crystal  space group  system  experiment  theory  remark  result
NbSe₂  R3m  -  -  rev-vdW-DF2  -  mean density of states in a window of roughly ±0.4 eV centred on EF 0.619 states/eV per atom
ordered CsCdP₀.₅Sb₀.₅  P4mm  -  -  revTPSS  -  mean density of states in a window of roughly ±0.4 eV centred on EF 0.093 states/eV per atom
LaZnAl2Ge  I4mm  -  -  MS1  -  mean density of states in a window of roughly ±0.4 eV centred on EF 0.436 states/eV per atom
ordered Ta₀.₅Nb₀.₅Co₄Cu  P4̄m2  2 + 2 superlattice  -  GGA-PBEsol  -  mean density of states in a window of roughly ±0.4 eV centred on EF 1.264 states/eV per atom; spin polarization near EF -42.23 %; largest on-site spin moment 0.676 μB
TaMoRu₂Si₂  Pmm2  2 + 2 superlattice  -  DFT-LDA  -  mean density of states in a window of roughly ±0.4 eV centred on EF 0.504 states/eV per atom
ordered Ba₀.₅Ca₀.₅Ag₂  Pmmm  1 + 1 superlattice  -  GGA-PBEsol  -  mean density of states in a window of roughly ±0.4 eV centred on EF 0.406 states/eV per atom
Sn₂CdGeSeSTe₂  Pm  1 + 1 superlattice  -  r²SCAN  -  mean density of states in a window of roughly ±0.4 eV centred on EF 0.156 states/eV per atom
Mn2FeIr2CoAl2  P-4m2  -  -  HSE  doubtful: the cell's symmetry or starting geometry may have kept it from a lower structure  mean density of states in a window of roughly ±0.4 eV centred on EF 0.319 states/eV per atom; spin polarization near EF -18.71 %
ordered Hf₀.₅Zr₀.₅NiAuAl  P3m1  1 + 1 superlattice  -  r2SCAN+rVV10  -  mean density of states in a window of roughly ±0.4 eV centred on EF 0.436 states/eV per atom
ordered Ba₀.₂₅Sr₀.₅Ca₀.₂₅Ir  Pm  1 + 1 superlattice  -  LAK  -  mean density of states in a window of roughly ±0.4 eV centred on EF 0.496 states/eV per atom
TaTeS₃  Ama2  -  -  GGA-PBEsol  -  mean density of states in a window of roughly ±0.4 eV centred on EF 0.307 states/eV per atom
NdMnGe  P4/nmm  -  ordered moment 3.17 μB (for Mn, 2 K, neutron powder diffraction)  GGA-PBEsol  not the ground state  mean density of states in a window of roughly ±0.4 eV centred on EF 2.817 states/eV per atom; spin polarization near EF 66.24 %; largest on-site spin moment 3.106 μB